First-principles data

Compound; Symmetry; System; Theory; Remark; Result; measured
CaSn2Sb2; I4/mmm; at 4 GPa; PBE+D3; -; electronic DOS in a window of about ±0.2 eV centered on the Fermi energy 0.462 states/eV per atom; -
In4TeSeS2; No. 156; -; LDA; -; volume per atom 27.6 A^3/atom; -
InBi2SbTe6; No. 160; -; LDA; -; E_form -0.21 eV/atom; -
ZnCuS2; No. 26; -; SevenNet-l3i5 (machine-learned potential); -; E_form -0.42 eV/atom; -
Sn4SeTe7; Pm; -; PBE+D3(BJ); -; "crystal density 6.616 g cm⁻³; average nearest-neighbor distance ⟨dNN⟩ 2.938 Å; a-axis length 7.114 Å; unit-cell parameter b 4.241 Å; cell parameter along the c axis 12.04 Å; lattice angle β of the conventional cell 91.11 degrees"; -
tetragonal LiH2N; -; -; PBEsol; -; computed energy gap 3.29 eV; -
Nb2SrPbO6; No. 123; +2.4% biaxial strain in (001), no Poisson relaxation; r²SCAN; doubtful; strain energy per atom 19.48 meV atom⁻¹; -
antifluorite Mg2Si; -; -; PET-MAD-S 1.6+D3(BJ) (machine-learned potential); -; "GH 51.44 GPa; E_Hill 121.2 GPa; C11 132.7 GPa; C12 27.68 GPa; C44 50.75 GPa; Poisson's ratio νH in the Hill approximation 0.178"; shear modulus = 47.6 GPa (single crystal, isotropic average of measured single-crystal elastic constants), Young's modulus = 120 GPa (antifluorite), C11 = 121 GPa, C12 = 22 GPa (single crystal, 298 K, adiabatic), C44 = 46.4 GPa (single crystal, 298 K, adiabatic), Poisson's ratio = 0.18
AgSbS2; R3m; -; PET-OMat-S (machine-learned potential); -; bulk modulus B 54 GPa; -
Zr2CaSrO6; No. 44; pressurized to 15 GPa; SevenNet-0+D3(BJ) (machine-learned potential); -; volume per atom 12.6 A^3/atom; -
GaInN2; No. 156; -; PBE; -; "a-axis length 3.398 Å; cell parameter along the c axis 5.562 Å; crystal density 6.345 g cm⁻³; average nearest-neighbor distance ⟨dNN⟩ 2.017 Å"; -
LaRbAsCl; No. 160; (0001) biaxial strain, ε = +1%; PBE; -; "strain energy per atom 0.943 meV atom⁻¹; average in-plane stress (σxx + σyy)/2 (tensile > 0) 0.564 GPa"; -
ReTiS3Te; No. 156; -; r2SCAN+rVV10; -; electronic DOS in a window of about ±0.2 eV centered on the Fermi energy 0.703 states/eV per atom; -
TaSiCSn; Pmm2; -1.5% uniaxial strain along [001], other dimensions held; PBEsol; -; computed energy gap 0.00 eV; -
hexagonal close-packed Sn; -; -; r²SCAN; -; lowest zone-centre optic mode frequency (negative when imaginary) 12.08 cm⁻¹; -
InGa3N4; No. 8; -; r²SCAN; -; mean distance d_avg of the 4 nearest atoms from the In site 2.108 Å; -
WMnPAs; No. 156; -; PBEsol; not the ground state; "electronic DOS in a window of about ±0.2 eV centered on the Fermi energy 0.572 states/eV per atom; avg. Fermi velocity vF 3.465 10⁵ m/s; degree of spin polarisation around EF 1.69 %; largest atomic spin magnetic moment 1.906 Bohr magnetons"; -
Nb2ZrHfO8; No. 115; (001) biaxial strain, ε = +2%; PET-MAD-S 1.6 (machine-learned potential); -; volume per atom 11.1 A^3/atom; -
Al3Ga5N8; Pmm2; -; r²SCAN; -; computed Eg^dir 2.304 eV; -
Fe3Pd2; No. 166; -; PBEsol; -; computed energy gap 0.00 eV; -
Au2Ti; No. 139; (001) biaxial strain, ε = +1.6%; PBE; -; computed energy gap 0.00 eV; -
NiFePd2O4; No. 12; -; PBE; -; mean distance d_avg of the 6 nearest atoms from the Fe site 1.925 Å; -
Ni5PtFeMn; No. 25; -; PBEsol; -; computed energy gap 0.00 eV; -
FeB-type TiSi; No. 62; (010) biaxial strain, ε = +3%; PBEsol; -; "electronic DOS in a window of about ±0.2 eV centered on the Fermi energy 0.373 states/eV per atom; average in-plane stress (σxx + σyy)/2 (tensile > 0) 7.508 GPa"; -
Zn3Pt2; No. 194; -; SevenNet-0 (machine-learned potential); -; E_form -0.33 eV/atom; -
Al2PtTi; No. 225; -; r²SCAN; -; "C12 120.0 GPa; C44 92.24 GPa; largest atomic spin magnetic moment 1.458 Bohr magnetons; Poisson's ratio νH in the Hill approximation 0.296; longitudinal sound velocity vl (polycrystalline) 5.510 km/s; isotropic aggregate VS 2.966 km/s"; -
Al4TeSeS2; -; sheet; PBE; doubtful; E_vac − E_CBM 3.86 eV; -
Mo2NbHfC2; No. 156; -; PBEsol; -; E_form -0.44 eV/atom; -
SnTi3O8; No. 71; -; rigid-ion Morse (force field); -; volume per atom 10.8 A^3/atom; -
IrPdNi2Si4; Pm; -; LDA (VWN); -; electronic DOS in a window of about ±0.2 eV centered on the Fermi energy 0.278 states/eV per atom; -
Zn2SSe; No. 156; -; PBEsol+D3; -; E_form -0.66 eV/atom; -
HfNbAlC; P-3m1; +3% uniaxial strain along [0001], other dimensions held; PBE; -; "electronic DOS in a window of about ±0.2 eV centered on the Fermi energy 0.342 states/eV per atom; strain energy per atom 11.10 meV atom⁻¹; longitudinal stress in uniaxial tension (+) or compression (−) 7.383 GPa"; -